Computed values

ScZrRuGa (P4mm), neutral V_Ru, 32-atom cell, chemical potentials of the pure elements by HSE06 (remark: doubtful: it includes the strain energy of another functional's geometry) -> E_form 2.20 eV
LaLuNb2O8 (P2), F_O (site 1 of 4), substituted fraction x = 1/16 by DSH (remark: doubtful: the cells may differ in a second way, such as a distortion that only some of them made, so their differences needn't come from the stated change) -> theoretical widest gap in the density of states around EF 3.265 eV, theoretical ε(lowest unoccupied) − ε(highest occupied) 2.488 eV
TaFeRhZn (F-43m), (110) surface, 6.4 Å film by r²SCAN -> E_vac − EF 4.77 eV
Ca6Zn5Ga (Cmmm) by r²SCAN+SOC -> DOS within ~0.4 eV of EF 0.572 states/eV per atom
SrCaPdGa (C2), In_Ga, substituted fraction x = 1/7 by r²SCAN+SOC -> DOS within ~0.4 eV of EF 0.591 states/eV per atom
Au (Im-3m), Al_Au, substituted fraction x = 1/32 by r²SCAN -> length of lattice vector a 3.272 Å, mean dopant–neighbour distance over the 8 closest atoms 2.708 Å, relative change in mean atomic volume -0.562 %
CdHgZn6Se8 (P-42m) by r²SCAN -> theoretical widest gap in the density of states around EF 1.327 eV, theoretical ε(lowest unoccupied) − ε(highest occupied) 1.327 eV
GeTe (P4/m), (001) surface, 9.9 Å thick film by HSE06 -> EA 4.13 eV [measured: GeTe (R3m): electron affinity 4.2 eV (2e+20 carriers per cm³, from Al-Al2O3-GeTe junction, tunnelling)]
ZrSSe (P2/m), 2D slab, thickness of 2 layers by r²SCAN+D3(BJ) -> EA 5.35 eV
Ti9ZnIn2 (P4/mmm) by LDA -> DOS within ~0.4 eV of EF 1.303 states/eV per atom
NaO (C2/m) by SevenNet-0+D3(BJ) (machine-learned potential) -> volume 13.7 A^3/atom [measured: NaO (P-62m): volume 12.40 Å³/atom (diffraction)]
YRh2GaSi (P4/nmm), neutral V_Si, 30-atom cell, chemical potentials of the pure elements by r²SCAN+SOC (remark: doubtful: it includes the strain energy of another functional's geometry) -> E_form 3.17 eV
TaWCo4 (P-3m1), (10-10) surface, 8.1 Å thick film by r²SCAN -> theoretical band gap 0.00 eV
Mg2CdSe2Te (Cmc21) by HSE06 -> length of lattice vector a 13.13 Å, b-axis lattice constant 7.535 Å, lattice constant c 7.089 Å, density 4.228 g cm⁻³, mean distance to the closest neighbouring atom 2.629 Å, minimum nearest-neighbour distance 2.576 Å
MnPd2Pt2Zn3 (Pmmm) by PET-OMat-S (machine-learned potential) -> ΔEf -0.51 eV/atom
MgGa2SnN4 (Pmm2) by HSE06 -> length of lattice vector a 3.287 Å, b-axis lattice constant 6.593 Å, lattice constant c 4.654 Å, density 5.574 g cm⁻³, mean distance to the closest neighbouring atom 1.969 Å, mean interatomic distance between tin and its 4 nearest neighbouring atoms 2.056 Å